formula, symmetry, theory, cell volume per atom [Å³ per atom], measured
Ag2HgSiTe4, "I-4, #82", r2SCAN+rVV10, 31.0, -
Bi3SbTe2, C2/c, r2SCAN+rVV10, 32.6, -
AuHf6Mo11O48, "P1, #1", r2SCAN+rVV10, 14.8, -
AsS, "Pbcn, #60", r2SCAN+rVV10, 22.3, "AsS (P21/c): volume 25.00 Å³/atom (293 K, diffraction)"
K2ZnSiTe4, "I-42m, #121", r2SCAN+rVV10, 31.2, -
orthorhombic PbO, -, rev-vdW-DF2, 19.9, volume 19.08 Å³/atom (diffraction)
Cu24RhTi3Mo4Se32, "I-42m, #121", DFT (r2SCAN), 22.1, -
Cd(OH)2, "P-3m1, #164", r2SCAN+rVV10, 9.7, Cd(OH)2 (Cm): volume 9.85 Å³/atom (diffraction)
SrCaRu2O6, "Pmc21, #26", DFT (r2SCAN), 11.8, -
SmMg2Si2, "P4/mmm, #123", DFT (r2SCAN), 20.6, -
Zr2Ru5SiB2, "P4/mbm, #127", DFT (r2SCAN), 13.1, -
Li2GeTe3, "Cmc21, #36", r2SCAN+rVV10, 30.1, -
ZnTi2V2N3, "P63/mmc, #194", DFT (r2SCAN), 10.7, -
Pt7Sn8ReS8, P1, DFT (r2SCAN), 19.6, -
BaSn2Cl6, "C2/m, #12", HSE06+D3, 29.7, -
CaNbO4, "P21/c, #14", hybrid DFT (HSE06), 12.3, -